r2SCAN+rVV10, against HSE06's band edges run on monoclinic BiS₂ (bismuth disulfide) in C2/m, No. 12, point defect Th_Bi finished: donor level below the CBM = 0.02 eV, deepest defect level measured from the nearest band edge = 0.02 eV
DFT-r2SCAN run on monoclinic Hf₂FeGe₂ in C2/m, No. 12 finished: volume = 16.7 Å3/atom
DFT-r2SCAN run on monoclinic LiNb₃O₈ (lithium triniobate) in P2₁/c, No. 14 finished: magnetization M = 0.00 μ_B/atom
DFT-HSE06 run on palmierite-type strontium orthovanadate finished: computed minimum direct band gap = 5.48 eV, computed band gap with SOC = 5.29 eV [experiment: optical gap 3.75 eV (powder, diffuse reflectance edge), band gap 3.45 eV (powder, 295 K, UV-visible diffuse reflectance)]
the study of a defect (r2SCAN+rVV10, against HSE06's band edges) run on Bi2Se3 in C2/m, interstitial Cu finished: mid-gap defect formation energy in the most favourable chemical-potential limit = 0.11 eV, formation energy of the interstitial with the Fermi level at midgap, referenced to the pure element = -0.02 eV
DFT-r2SCAN run on orthorhombic LaIrCu in Imma, No. 74 finished: bulk modulus = 130 GPa
DD-r2SCANH with spin-orbit coupling run on Ra3SiO5 in I4/mcm finished: computed energy band gap = 5.83 eV
DFT-HSE06 run on P2O5 in Fdd2 finished: computed minimum direct band gap = 7.63 eV
DFT-r2SCAN run on monoclinic FeSi₃₁B₁₆P₁₆ in C2, No. 5 finished: mass density = 2.73 g/cm^3, E_compound − E_competing phases = 86 meV/atom, crystal binding energy relative to isolated atoms = 4.90 eV/atom
DFT-r2SCAN run on α-PbO2-type germanium(IV) oxide finished: shear modulus G = 148 GPa, modulus of elasticity in tension = 375 GPa [experiment: GeO2 (amorphous, vitreous): shear modulus 18.1 GPa (298 K), Young's modulus 43.3 GPa (298 K)]
DFT-r2SCAN run on orthorhombic ordered Sr₀.₅Ca₀.₅TiO₃ in Pmc2₁, No. 26 finished: volume = 11.6 Å3/atom
the study of a defect in HSE06 (with r2SCAN+rVV10's lattice and size correction) run on monoclinic PdSiSe₃ in C2/m, No. 12, point defect Asᵢ finished: E_C − E_D (HSE06) = 0.92 eV, acceptor transition level of the defect above the valence band maximum (HSE06) = 1.48 eV, HSE06 energy separation between the deepest defect level and the nearest band edge = 0.92 eV
DFT-r2SCAN run on Nb5GaSb2 in I4/mcm, (100) surface finished: E_surf = 1.76 J m-2
r2SCAN+rVV10 run on hexagonal Li₃Ag₃Sn in P6₃/m, No. 176, (112̄1) surface plane finished: work function φ = 3.52 eV
DFT-r2SCAN run on tetragonal MgPd₈Sb₂ in P4/mmm, No. 123 finished: volume = 16.8 Å3/atom
PBE0 run on monoclinic Ag₈Pt(BC₄N₄)₇(CN)₄ in Cm, No. 8 finished: max. atomic moment = 0.57 μ_B, volume magnetization μ_0M = 0.01 T
HSEsol run on triclinic KAg₇Ga₈Te₈S₈ in P1, No. 1 finished: magnetization M = 0.00 μ_B/atom
HSE06, as a correction to r2SCAN+rVV10 run on BiCdS2Cl in Pnma, (101) surface finished: IP_HSE06 = 6.86 eV, depth of the HSE06 conduction band minimum below the vacuum level = 4.04 eV
DFT-r2SCAN run on MnNi6As in Fm-3m finished: mean surface energy of the equilibrium morphology = 1.86 J m-2, surface area fraction of the dominant form on the equilibrium crystal shape = 54 %, degree of flatness of the equilibrium particle shape = 1, Wulff shape elongation = 1, sphericity Ψ of the equilibrium particle shape = 0.94, energy of formation for a particle 5 nanometres in size = 0.022 eV/atom
HSEsol run on tetragonal Ag₈Al₇RhTe₁₆ in I4̄, No. 82 finished: computed energy band gap = 0.00 eV
r2SCAN+rVV10 run on trigonal Ca₄Bi₂O₉ in P3̄c1, No. 165 finished: bulk modulus = 114 GPa
DFT-r2SCAN run on HfPt2Ag in Pmmn finished: formation energy per atom = -0.82 eV/atom
DFT-r2SCAN run on orthorhombic ZrMoMn in Imma, No. 74 finished: bulk modulus = 149 GPa
DFT-HSE06 run on CaMg3O4 in Cmmm finished: computed energy band gap = 5.81 eV
DFT-r2SCAN run on NiGeSb in P21/c finished: volume = 18.0 Å3/atom
rev-vdW-DF2 run on rhombohedral Pt₁₁AsS₂₄ in R3̄, No. 148 finished: mass density = 7.48 g/cm^3, E_compound − E_competing phases = 8 meV/atom, N(E_F) = 0.24 per eV per atom
DFT-r2SCAN run on rhombohedral Hf₂V₂C₃ in R3̄m, No. 166 finished: shear modulus G = 104 GPa, modulus of elasticity in tension = 271 GPa
r2SCAN (on a learned potential's structures, which DFT didn't relax again where its forces were small, with any size correction from that potential's own relaxations) run on monoclinic Ba₂NdBiO₆ in C2/m, No. 12 (remark: here with no correction for the supercell's size) finished: interstitial Cu migration barrier along the lowest-energy path = 1.31 eV
DFT-r2SCAN run on NiAs-type PtBi in P63/mmc finished: bulk modulus = 119 GPa
r2SCAN+rVV10 run on cubic MgAuIn in F4̄3m, No. 216, (110) surface plane finished: work function φ = 4.12 eV
DFT-r2SCAN run on cubic Pa₃Ge in Pm3̄m, No. 221 finished: mass density = 14.19 g/cm^3, crystal binding energy relative to isolated atoms = 6.07 eV/atom, N(E_F) = 1.87 per eV per atom
DFT-r2SCAN run on rhombohedral Na₄F₃ in R3̄m, No. 166 finished: bulk modulus = 34 GPa